Calculated properties

HSE06 predicts that CdHg2STe2 (P3m1, #156) (remark: doubtful: it includes the strain energy of another functional's geometry) has an E_form of -0.4 eV atom⁻¹.
HSE06 gives TaPt5 (C2/m) a theoretical energy band gap of 0.0 eV.
r²SCAN+SOC predicts that VMo5 (Cmmm, #65) has a volume per atom of 15 A^3/atom.
LDA predicts that MnCo2Pb3 (Cmmm, #65) (remark: doubtful: it includes the strain energy of another functional's geometry) has an E_form of 0.4 eV atom⁻¹.
MACE-MPA-0 (machine-learned potential) gives Hf2Ti3Mn (R-3m, #166) an E_form of -0.1 eV atom⁻¹.
PBEsol predicts that CoSi (R-3m) has a basal-plane ρλ of 5.972 10⁻¹⁶ Ω m² and a ρ_0λ along c of 17.83 10⁻¹⁶ Ω m².
r2SCAN gives CuAgSi2N2O2 (Pm, #6) (remark: without LO-TO splitting) a maximum zone-center phonon frequency (no LO-TO splitting) of 1157 cm⁻¹.
r2SCAN gives TiTaAlC (P6_3mc, #186) a volume per atom of 14 A^3/atom.
SevenNet-0 (machine-learned potential) predicts that CsLu2F7 (Cmmm, #65) has an E_form of -3.9 eV atom⁻¹.
PBEsol gives beta-gallium(III) selenide (Cc, #9) (+0.8% (001) biaxial strain) a theoretical energy band gap of 1.1 eV. Experiment gives unstrained Ga2Se3 (β, Cc) a band gap of 2.04 eV (77 K, indirect, electroabsorption).
LDA gives LiN3 (R-3m) a theoretical lowest direct bandgap of 3.692 eV.
r2SCAN gives Y3ScO6 (R-3) (+2% uniaxial strain along [11-20], other dimensions held) an E_strain of 4.583 meV per atom and an applied uniaxial stress (σ > 0 for tension) of 5.131 GPa.
r2SCAN predicts that CaYZn4 (F-43m, #216) has a volume per atom of 19 A^3/atom.
r2SCAN predicts that Zn3MoO6 (R3, #146) has a volume per atom of 11 A^3/atom.
PET-OMat-S (machine-learned potential) gives BaHfBi2 (R-3m, #166) (remark: without LO-TO splitting) a maximum zone-center phonon frequency (no LO-TO splitting) of 121 cm⁻¹.
GFN1-xTB (tight binding) predicts that Ga2AlPAs2 (P3m1, #156) ((0001) biaxial strain, ε_∥ = +1.5%, ε_⊥ = 0) has an E_strain of 4.691 meV per atom and a direction-averaged in-plane stress σ_ip (positive for tension) of 2.115 GPa.
mBEEF predicts that strontium hexafluorozirconate (Fm-3m, #225) has a volume per atom of 22 A^3/atom.
PBEsol+SOC predicts that ZrAuGa (F-43m, #216) has an electron band mass of 0.38 m₀.
HSE06 predicts that SnZn3TeSe3 (Pm, #6) has a theoretical energy band gap of 1.5 eV.
rVV10 predicts that Ge2NiF6 (P-3, #147) (remark: doubtful: the cell may not be fully relaxed) has an a-axis lattice constant of 5.886 Å, a unit-cell edge length c of 4.216 Å, a crystal density of 4.174 g/cm3 and an average nearest-neighbor distance ⟨d_NN⟩ of 1.993 Å.
GW (G0W0@r²SCAN) predicts that Sr3OS2 (P-3m1, #164) has a theoretical energy band gap of 4.1 eV.
PET-OMat-S (machine-learned potential) gives SrCa5Te6 (C2/m) a shear modulus (VRH average) of 22.52 GPa, a Young's modulus (Voigt–Reuss–Hill average) of 55.64 GPa, a Poisson's ratio (Voigt–Reuss–Hill average) of 0.235, a speed of sound (longitudinal, polycrystalline) of 3.874 km s⁻¹, a polycrystalline shear wave velocity of 2.279 km s⁻¹ and a Debye temperature from elastic constants of 233.0 K.
PBEsol gives ZrCu2Ga (Fm-3m, #225) (ε_[111] = -1.5%, uniaxial) a softest optical mode frequency at q = 0 (negative if unstable) of 139.1 cm⁻¹.
PBEsol gives Ti2ZnAl3 (R-3m, #166) (remark: without LO-TO splitting) a maximum zone-center phonon frequency (no LO-TO splitting) of 542 cm⁻¹.
DD-r²SCANH predicts that Pb5SnTe6 (P-3m1, #164) has a theoretical lowest direct bandgap of 1.000 eV.
HSE06 gives BaHfAs2O8 (C2/m) (on the lattice of BaTiAs2O8) a theoretical lowest direct bandgap of 6.184 eV.
WC gives HfNb2Mo3N6 (P312) a density of states N(E) averaged over approximately E_F ± 0.4 eV of 0.367 states/eV per atom.
PBEsol gives Na4AuCl3 (Pm-3m, #221) (remark: doubtful) a hole conductivity effective mass (directional harmonic mean) of 1.403 m₀.
r2SCAN gives HfTiSnO6 (P312, #149) (3 GPa) a volume per atom of 11 A^3/atom.
LDA gives cobalt distannide (I4/mcm, #140) a density of states N(E) averaged over approximately E_F ± 0.2 eV of 0.514 states/eV per atom.
r2SCAN predicts that SnZnS2 (P-3m1, #164) has an E_form of -0.5 eV atom⁻¹.
LDA predicts that w-boron nitride (P6_3mc, #186) has a volume per atom of 6 A^3/atom. In experiments on BN (F-43m), the volume is 5.91 Å³/atom (diffraction).